HSE06 run on rutile TiO₂ (No. 136) finished: calculated VBM–CBM gap = 3.21 eV; vs measured: band gap 3.05 eV (rutile, 298 K)
PBEsol run on tetragonal GeO₂ finished: calculated VBM–CBM gap = 1.15 eV; vs measured: band gap 4.68 eV (rutile)
HSE06@PBE run on monoclinic NbTaO₅ (No. 11), uniaxial [010] strain of -1.2% finished: calculated VBM–CBM gap = 4.07 eV
optB86b-vdW run on Co2Ni2GeSi3 (Pm), -1% biaxial strain in the (001) plane finished: calculated VBM–CBM gap = 0.00 eV
GW (G0W0 from PBE) run on trigonal CuLuNBr (No. 156), using the LuCuNI cell parameters (remark: doubtful) finished: calculated VBM–CBM gap = 2.24 eV
PBEsol run on tetragonal Bi₂MnCa (No. 129), ε_biax = -3% in the (110) plane finished: calculated VBM–CBM gap = 0.00 eV; vs measured: unstrained Bi2MnCa (P4/nmm): band gap 0 eV (a metal, no gap)
PBE run on tetragonal AlCuSe₂ (No. 122), using the CuAlS₂ cell parameters finished: calculated VBM–CBM gap = 1.57 eV; vs measured: unstrained AlCuSe2 (I-42d): band gap 2.5 eV (optical absorption and thermoreflectance)
GFN1-xTB (tight binding) run on HfSi3C4 (P3m1) finished: calculated VBM–CBM gap = 1.06 eV
HSE06@PBE run on trigonal ordered SnS₁.₅Se₀.₅ (No. 156), +1.5% (0001) biaxial strain, out-of-plane dimension fixed finished: calculated VBM–CBM gap = 1.31 eV
r2SCAN run on W2S3Se (P3m1) finished: calculated VBM–CBM gap = 0.93 eV
HSE06 run on cubic AlPt₂O₄ (No. 227), using the Ni₂AlO₄ cell parameters finished: calculated VBM–CBM gap = 0.00 eV
PBE run on rhombohedral NbTi₄N₅ (No. 166) finished: calculated VBM–CBM gap = 0.00 eV
LDA run on tetragonal InAg (No. 123), +3.6% (001) biaxial strain, out-of-plane dimension fixed finished: calculated VBM–CBM gap = 0.00 eV
HSE06@PBE run on monoclinic ordered Ge₀.₅Si₀.₅O₂ (No. 5) finished: calculated VBM–CBM gap = 6.45 eV
PBEsol run on monoclinic Si₅C₃ (No. 6), uniaxial strain ∥ [100]: +2%, transverse dimensions constant finished: calculated VBM–CBM gap = 0.00 eV
HSE06 run on cubic AgMgSrN (No. 216) (remark: doubtful: the k-points may have missed a band edge, or a crossing of bands) finished: calculated VBM–CBM gap = 0.22 eV
LDA run on orthorhombic GaAlPBi (No. 25), using the GaAlAsBi cell parameters finished: calculated VBM–CBM gap = 0.00 eV
HSE06 run on trigonal Al₃NPAs (No. 156), ε_biax = -1.6% in the (0001) plane finished: calculated VBM–CBM gap = 0.00 eV
HSE06 run on SnSiC2 (P-4m2), -0.8% uniaxial strain along [100] finished: calculated VBM–CBM gap = 1.90 eV
LDA run on WSSe, sheet finished: calculated VBM–CBM gap = 1.89 eV
vdW-DF-C09 run on hexagonal PtNi (No. 187), uniaxial strain ∥ [0001]: +3.6%, transverse dimensions constant finished: calculated VBM–CBM gap = 0.00 eV; vs measured: unstrained Pt0.5Ni0.5 (alloy, disordered fcc, Fm-3m): band gap 0 eV (a metal, no gap)
LDA run on W2Mo2S7Se (P3m1) finished: calculated VBM–CBM gap = 0.73 eV
HSE06@PBE run on tetragonal ordered In₀.₁₂₅Ga₀.₇₅Al₀.₁₂₅N (No. 111), ε_biax = -1.2% in the (001) plane finished: calculated VBM–CBM gap = 2.59 eV
PBE+D3(BJ) run on 1T-NbTe2 (P-3m1), +3% biaxial strain in the (0001) plane, other dimensions held finished: calculated VBM–CBM gap = 0.00 eV; vs measured: unstrained NbTe2 (phase not stated): band gap 0 eV (metallic, no gap)
rSCAN run on hexagonal Rb₃Sb, ε_biax = +2.4% in the (0001) plane finished: calculated VBM–CBM gap = 0.39 eV; vs measured: Rb3Sb (cubic): band gap 1.0 eV (p-type)
LDA run on cubic PbTiO3 (Pm-3m) finished: calculated VBM–CBM gap = 1.43 eV
vdW-DF run on rhombohedral MgI₂ (No. 166) finished: calculated VBM–CBM gap = 3.46 eV
PBEsol run on Hf5Al2C3 (R-3m), on the lattice of Ti5Al2C3 finished: calculated VBM–CBM gap = 0.00 eV
PBE+D3 run on Ga3AlO6 (Cm) finished: calculated VBM–CBM gap = 2.41 eV; vs measured: Al0.5Ga1.5O3 (alloy, monoclinic beta, C2/m): band gap 5.15 eV (film, XPS energy loss onset)
rev-vdW-DF2 run on Mo4SeTe7 (Pm), -2.4% biaxial strain in the (001) plane finished: calculated VBM–CBM gap = 0.65 eV
HSE06@PBE run on cubic ZnHF (No. 216) finished: calculated VBM–CBM gap = 3.29 eV
GFN1-xTB (tight binding) run on orthorhombic ordered Ge₀.₁₂₅Si₀.₈₇₅ (No. 35) (remark: doubtful: the gap is so narrow that the bands may be crossed or inverted) finished: calculated VBM–CBM gap = 0.13 eV